Computed values

We ran PBEsol on Ba₂SiO₄ (Fddd) and found that its V/N is 17.1 Å³/atom. In the lab, Ba2SiO4 (Pnma) shows a volume of 15.84 Å³/atom (diffraction).
When Mg₂BC₂ (I4/mmm) is calculated with PBEsol, the V/N is 11.4 Å³/atom.
We ran HSE03+SOC on the hafnium zirconium nitride HfZr₅N₆ (P4/mmm) and found that its V/N is 11.8 Å³/atom.
We ran PET-MAD-S 1.6 (machine-learned potential) on Cd3SSe2 (Cm) and found that its V/N is 27.6 Å³/atom.
We ran PBEsol on Al5P3As2 (I-4m2) and found that its V/N is 21.4 Å³/atom.
We ran PBEsol on intermetallic NbNi₂ (P6/mmm) (12 GPa) and found that its V/N is 12.1 Å³/atom.
We ran SevenNet-l3i5 (machine-learned potential) on Ti₄GaC₂Se (P-6m2) and found that its V/N is 13.7 Å³/atom.
When the magnesium molybdenum selenide MgMoSe₄ (C2/c) ((010) biaxial strain, ε = -3%) is calculated with rVV10, the V/N is 24.6 Å³/atom.
When SnGe (P-3m1) (at 1 GPa) is calculated with HSE06, the V/N is 28.5 Å³/atom.
When the sodium silver aluminum sulfide NaAgAl₂S₄ (I-4) ((001) biaxial strain, ε = -2%) is calculated with HISS, the V/N is 21.7 Å³/atom.
When the lanthanum molybdenum carbide LaMo₂C₂ (I4/mmm) is calculated with MACE-MPA-0 (machine-learned potential) (remark: doubtful: it relaxed to a cell whose proportions differ from the given one's by over 8%), the V/N is 15.9 Å³/atom.
We ran LDA on Ge₃Pb₅ (P-43m) and found that its V/N is 32.6 Å³/atom.
We ran PBEsol on CaAg2SnTe4 (I-42m) and found that its V/N is 34.7 Å³/atom.
When InSn (Pm-3m) is calculated with HSE03, the V/N is 26.9 Å³/atom.
When intermetallic Ag₇Sn (Fm-3m) ((111) biaxial strain, ε = +1.5%) is calculated with HSE12s, the V/N is 18.8 Å³/atom.
We ran PET-OMat-S (machine-learned potential) on Pb5SSe2Te2 (R-3m) and found that its V/N is 31.5 Å³/atom.